Calculated properties

crystal & symmetry & case & experiment & functional & result \\
\hline
Pd2CuAg7 & Pm & - & - & r2SCAN & G 34 GPa; tensile modulus 92 GPa \\
Ca$_2$Rh$_5$B$_4$ & #69 & (010) face & - & RPBE & DFT-RPBE N$_2$ dissociation barrier starting from the gas-phase molecule 1.54 eV; RPBE activation energy for N$_2$* dissociation 2.40 eV; transition-state energy E$_{TS}$ for dissociative adsorption of N$_2$ with the RPBE functional 1.54 eV; RPBE E$_{ads}$(N$_2$, molecular) -0.86 eV; RPBE energy of N$_2$ fragments coadsorbed on neighboring sites 0.05 eV \\
ZnSe with 50% ZnTe, doped with 10^18 cm⁻³ Li, grown at 600 °C with anion share 0.5 & - & - & - & VASP (PBEsol with hybrid band edges) & base-10 logarithm of the hole concentration per cm³ 15.05; base-10 logarithm of the compensating charge per cubic centimeter 17.68; log₁₀(solubility/cm⁻³) 19.89; supersaturation expressed as a chemical potential difference -0.269 eV \\
LuN & Fm-3m & (100) surface & - & r2SCAN & surface formation energy 1.3 J m-2 \\
beryllium hydroxide & #19 & - & - & HSE06 & calculated energy band gap 7.3 eV \\
LiSi$_2$N$_3$ & #36 & - & - & r2SCAN & formation enthalpy -1.3 eV/atom \\
α-gallium oxide & - & (10$\bar{1}$1) face & - & r2SCAN & surface formation energy 1.6 J m-2 \\
Si: silicon with 2 As added and 3 Si removed, structure 488c4a & - & - & - & our DFT code (PBEsol) & energy relative to the initial configuration 0.57 eV \\
BiSF & I4/m & - & - & a learned potential, on slabs that it relaxed and DFT didn't & weighted surface energy ⟨γ⟩ from the Wulff construction (slabs optimised with an ML potential, not with DFT) 0.29 J m-2; Wulff area fraction of the main facet family from slabs relaxed with a machine-learning potential but not with DFT 44 %; equilibrium morphology flatness from MLFF-optimised slabs without DFT re-optimisation 1; elongation of the Wulff polyhedron based on surface slabs relaxed by a machine-learned force field instead of DFT 1.4; sphericity of the equilibrium crystal shape from slabs relaxed with a machine-learning potential rather than DFT 0.91 \\
strontium sulfate & #121 & - & SrSO4 (Pnma): formation enthalpy = -1453.1 kJ/mol (298 K) & r2SCAN & formation enthalpy -2.4 eV/atom \\
ThCr2Si2-type BaPd2As2 & I4/mmm & - & - & r²SCAN+rVV10 & net spin moment 0.0 μB/atom \\
CaSnO3 & Pnma & - & - & a hybrid's calculation of manganese's light (HSE06 ΔSCF on r²SCAN+U's structure, scaled to measurement) & emission energy E$_{em}$ of Mn²⁺ 2.04 eV \\
rutile titanium dioxide & #136 & - & density = 4.28 g/cm³ (rutile), cohesive energy = 458 kcal/mol, or 6.62 eV per atom (rutile) & r2SCAN & density 4.25 g/cc; E$_{coh}$ per atom 6.77 eV/atom \\
ATS-type AlAsO4 with Cd and a proton & - & - & - & our DFT code (rVV10) & NH$_3$ binding energy (BE) 115 kJ mol⁻¹; H$_2$O binding energy (BE) 78.4 kJ mol⁻¹; PH$_3$ binding energy (BE) 64.6 kJ mol⁻¹; limiting pore diameter 5.9 Å \\
YAl(BO$_3$)$_2$ & #148 & - & - & r2SCAN & net spin moment 0.0 μB/atom \\
Pt/Rh/Pt(111) & - & - & - & RPBE & minimum exchange energy with the second layer 0.35 eV; dissolution potential 1.38 V \\
palladium diphosphide & #15 & - & density = 5.631 g/cm³ (NiP2 type, calculated from the unit cell) & HSE06+D3 & calculated min. direct gap 1.22 eV; density 5.85 g/cc; decomposition energy (negative if stable) -191 meV atom⁻¹ \\
CuAlSnTe$_4$ & #82 & - & - & r²SCAN+rVV10 & atomic volume 31 Å³/atom \\
KSrBi$_2$O$_6$ & #11 & - & - & r2SCAN & density 7.07 g/cc; decomposition energy (negative if stable) 5 meV atom⁻¹; E$_{coh}$ per atom 4.08 eV/atom; density of states at the Fermi level 0.08 per eV per atom \\
GaAlO$_3$ & #33 & - & - & r2SCAN & density 5.00 g/cc; decomposition energy (negative if stable) 27 meV atom⁻¹; E$_{coh}$ per atom 5.66 eV/atom \\
melilite-type Ba$_2$ZnGe$_2$OS$_6$ & - & - & density = 3.74 g/cm³ (tetragonal, directly measured density) & r2SCAN & density 3.82 g/cc; decomposition energy (negative if stable) -19 meV atom⁻¹; E$_{coh}$ per atom 4.29 eV/atom \\
BaLa$_2$CdO$_5$ & #140 & - & - & r2SCAN & formation enthalpy -2.9 eV/atom \\
2H-AlN film 3 microns thick doped at 1 x 10^16 cm^-3 & - & - & - & PBEsol & formation energy with respect to the binary compounds 0.0 meV atom⁻¹ \\
RbPt$_2$Ge$_2$ & #139 & - & - & PBE & net spin moment 0.0 μB/atom \\
Cs2YbI2Br2 & Cmmm & - & - & r²SCAN+rVV10 & density 4.80 g/cc; decomposition energy (negative if stable) 73 meV atom⁻¹; E$_{coh}$ per atom 3.30 eV/atom \\
BPS4 & I-4 & - & - & r²SCAN+rVV10 & bulk modulus B$_0$ 46 GPa \\
Be$_2$PoTe & #156 & - & - & r²SCAN with spin-orbit coupling & overall proportion of CBM spin polarization along one axis from r2SCAN 48 %; valley splitting at the valence band maximum (r2SCAN) 0.000 meV \\
Si–O–Si dimer with HS– on the left Si atom and –H on the right & - & - & - & Quantum ESPRESSO (PBE, equivalent core) & Si 2p XPS shift of the right-hand atom 1.06 eV \\
Ba$_2$AuScO$_6$ & #225 & - & - & r2SCAN & density 7.41 g/cc; decomposition energy (negative if stable) 1 meV atom⁻¹; E$_{coh}$ per atom 5.17 eV/atom \\
KZnAs & #129 & (001) face & - & r²SCAN+rVV10 & E$_{vac}$ − E$_{VBM}$ 1.6 eV \\
polonium dioxide & #225 & - & - & r2SCAN & calculated min. direct gap 3.38 eV \\
Ca$_2$PtAu & #225 & - & - & r2SCAN & formation enthalpy -0.9 eV/atom \\